KSrCO3F (space group P-6m2); r2SCAN; volume 16.1 Å³/atom [lab value: volume = 16.07 Å³/atom (293 K, diffraction)]
Ti4NiPd (space group P4/mmm); HSE06; volume 15.1 Å³/atom
Zr₃InC (space group Pm3̄m, No. 221); r2SCAN; volume 19.1 Å³/atom
GeAsSe (space group Pnna, No. 52), ε_[010] = +0.75%, uniaxial; rVV10; volume 26.7 Å³/atom [lab value: unstrained GeAsSe (Pnna): volume = 24.94 Å³/atom (diffraction)]
B₂NP (space group Pmc2₁, No. 26), +1.2% biaxial strain parallel to (001); r2SCAN; volume 8.9 Å³/atom
RbKPtC2 (space group P3m1); PBEsol; volume 24.6 Å³/atom
LaBr₂ (space group R3m, No. 160), -1.2% biaxial strain parallel to (0001); r2SCAN+D3(BJ); volume 33.2 Å³/atom [lab value: unstrained LaBr2 (P63/mmc): volume = 33.71 Å³/atom (diffraction)]
W₁₀CuAg (space group Immm, No. 71); PET-OMat-S (machine-learned potential); volume 16.1 Å³/atom
Mg2Cu6C (space group Fm-3m); r2SCAN; volume 12.3 Å³/atom
LaCN₂Cl (space group P2₁/m, No. 11); r2SCAN; volume 16.1 Å³/atom [lab value: volume = 15.92 Å³/atom (diffraction)]
SrGaN (space group P4/nmm, No. 129), ε_[100] = -2%, uniaxial; rev-vdW-DF2; volume 18.5 Å³/atom
I2BrF (space group C2/m); HSE06+D3(BJ); volume 32.6 Å³/atom
NbTi5C6 (space group P-3m1); r2SCAN; volume 10.3 Å³/atom
Pd2CuIn (space group I4/mmm); PBEsol; volume 14.9 Å³/atom
CrPd2Ni3P3 (space group Amm2); SevenNet-l3i5 (machine-learned potential); volume 12.1 Å³/atom
BaSrAg2Ga6 (space group Amm2); SOGGA; volume 21.2 Å³/atom
SnHfSiGeO7 (space group P1), -2.4% uniaxial strain along [001]; PBEsol; volume 13.0 Å³/atom
wurtzite CdSe, -1% biaxial strain parallel to (112̄0); PBEsol+D3(BJ); volume 26.9 Å³/atom [lab value: unstrained CdSe (P63mc): volume = 28.05 Å³/atom (diffraction)]
Rb₂LiYF₆ (space group Fm3̄m, No. 225); PET-OMat-S (machine-learned potential); volume 16.4 Å³/atom
Na₄HCl₂Br (space group P2/m, No. 10); PBEsol; volume 21.7 Å³/atom
TiPd₂ (space group I4/mmm, No. 139), ε_[100] = +2%, uniaxial; PBEsol; volume 14.8 Å³/atom
PNO₂H₆ (space group C2/m, No. 12); rVV10; volume 8.8 Å³/atom [lab value: PNO2H6 (Cmme): volume = 8.55 Å³/atom (173 K, diffraction)]
SnGe₄C (space group I4̄m2, No. 119); LDA; volume 19.5 Å³/atom
ordered AgIn₀.₅Ga₀.₅Se₂ (space group I4̄2m, No. 121); r2SCAN+D3(BJ)-ATM; volume 26.0 Å³/atom
PdCd2Ga (space group Fmmm); HISS; volume 18.0 Å³/atom
CuHg₂GaS₄ (space group I4̄, No. 82); LDA; volume 21.0 Å³/atom
RbAuO₂ (space group Cmcm, No. 63); PBEsol; volume 21.5 Å³/atom [lab value: volume = 20.89 Å³/atom (diffraction)]
ordered PbSnS₁.₅Se₀.₅ (space group R3m, No. 160); HSE06; volume 26.4 Å³/atom
In₄N₂PAs (space group P3m1, No. 156); MS1; volume 21.1 Å³/atom
fluorite-type SrCl₂, -3% biaxial strain parallel to (001); PBEsol; volume 26.4 Å³/atom [lab value: unstrained SrCl2 (Fm-3m): volume = 28.23 Å³/atom (diffraction)]
ZnGaPO (space group Pca2₁, No. 29); SevenNet-l3i5 (machine-learned potential); volume 16.1 Å³/atom
ordered Si₀.₅Ge₀.₂₅Sn₀.₂₅ (space group Fmm2, No. 42), ε_[001] = +0.5%, uniaxial; PET-OMat-S (machine-learned potential); volume 26.1 Å³/atom